First-principles data

We ran HSE06 on Mg2Zn2STe3 (Pm) and found that its calculated band gap is 1.56 eV. We ran B3PW91 on Be3HgTe4 (P-43m) (+1.5% biaxial strain in the (110) plane) and found that its calculated band gap is 2.06 eV. We ran r²SCANh on Ba₃SiO (No. 74) (at 4.5 gigapascals) and found that its calculated band gap is 0.43 eV. When Ba3SiO (orthorhombic inverse perovskite, Pnma) at ambient pressure is measured, the band gap is 0.62 eV (ceramic, 300 K, diffuse reflectance). When NiSbSe (Pmn21) (on the lattice of CuSbSe) is calculated with r2SCAN, the calculated band gap is 0.00 eV. We ran HSE06 on Nb2Ni3Co (R-3m) and found that its calculated band gap is 0.00 eV. When CaAgZnAl2 (Imm2) (on the lattice of SrAgZnAl2) is calculated with HSE12s+SOC, the calculated band gap is 0.00 eV. We ran PBEsol on Sr₂BN₂Cl (No. 166) and found that its calculated band gap is 2.44 eV. When strontium monotelluride (No. 194) (at 1.5 gigapascals) is calculated with PBEsol, the calculated band gap is 1.61 eV. As measured, SrTe (Fm-3m) at ambient pressure has a smallest direct gap of 3.6 eV (optical spectroscopy). We ran HISS+SOC on Sr2Cu3O5 (Cmmm) and found that its calculated band gap is 0.00 eV. When Ba₂PbV₆O₁₈ (No. 21) is calculated with HISS, the calculated band gap is 5.31 eV. When Cs5AgCl4 (I4/mmm) (+1.6% uniaxial strain along [001]) is calculated with HSE06, the calculated band gap is 1.88 eV. When TiHfGe (No. 129) is calculated with HSE06, the calculated band gap is 0.00 eV. When V₂Al (No. 63) (+1% biaxial strain parallel to (010)) is calculated with vdW-DF-cx, the calculated band gap is 0.00 eV. We ran r2SCAN on Pd₃AgCu₂ (No. 164) (under +2.4% shear between [112̄0] and [0001]) and found that its calculated band gap is 0.00 eV. We ran HSE06 on LiBaSF (No. 129) and found that its calculated band gap is 4.65 eV. We ran r2SCAN on GeBiO₂I (No. 107) and found that its calculated band gap is 2.19 eV. We ran r²SCAN+D3(BJ)+SOC on Ti₂TaRe₃ (No. 156) and found that its calculated band gap is 0.00 eV. When AgCu₂GaS₄ (No. 121) is calculated with HSE06, the calculated band gap is 0.00 eV. When Mg₄ZrSnO₈ (No. 10) is calculated with DSH, the calculated band gap is 6.88 eV. When GeCu₂O₄ (No. 15) (+1.2% uniaxial strain parallel to [100]) is calculated with HSE06, the calculated band gap is 3.21 eV. We ran LDA on B₃P₂Sb (No. 156) (+1% biaxial strain parallel to (0001)) and found that its calculated band gap is 0.40 eV. When Sc₂CuIn (No. 123) (at 1 gigapascals) is calculated with HSE06, the calculated band gap is 0.00 eV. When In₂GeBi₂ (No. 12) (same cell size and shape as In₂SnBi₂) is calculated with PBEsol, the calculated band gap is 0.00 eV. When HfGe2 (Cmcm) (+1.5% biaxial strain in the (001) plane, other dimensions held) is calculated with HSE06, the calculated band gap is 0.00 eV. In experiments on unstrained HfGe2 (Cmcm), the band gap is 0 eV (a metal, no gap).